## tetragonal Ruddlesden–Popper La4310, under biaxial strain of +1.6% in the (001) plane
DFT (PBEsol) results
N(E) within ~0.4 eV of EF: 0.242 states/eV per atom
strain-induced change in total energy: 4.681 meV/atom
average in-plane normal stress (+ tensile, − compressive): 4.515 GPa

## vanadium diselenide in P-3m1, #164
PBE+D3(BJ) results
lattice parameter a: 3.295 Å
unit-cell parameter c: 5.986 Å
mass per unit volume: 6.164 g/cm^3
mean nearest-neighbour (NN) spacing: 2.469 Å
experiment: a = 3.356, c = 6.15 Å (C6)

## Hf3Zr3N4O6 in Cm, +0.75% shear strain between [001] and [100]
MACE-MPA-0 (machine-learned potential) results
strain-induced change in total energy: 0.189 meV/atom
shear stress σs: 0.556 GPa

## Sn2S2SeTe in P3m1, #156, +2% biaxial strain in (0001), no Poisson relaxation
r2SCAN+rVV10 results
N(E) within ~0.2 eV of EF: 0.214 states/eV per atom

## tantalum ditelluride, 2D sheet
DFT (r2SCAN) results
remark: doubtful
E_vac − EF: 4.50 eV

## wurtzite gallium(III) arsenide in P63mc, #186
GW (G0W0 from PBE) results
calculated Eg: 1.28 eV
experiment: GaAs (phase not stated): band gap 1.43 eV (low-temperature grown)

## CoFe in R-3m
MACE-MPA-0 (machine-learned potential) results
cell volume per atom: 11.6 Å3/atom
experiment: CoFe (Pm-3m): volume 11.66 Å³/atom (diffraction)

## NiFePBr, sheet
DFT (LDA) results
remark: doubtful
E_vac − EF: 4.87 eV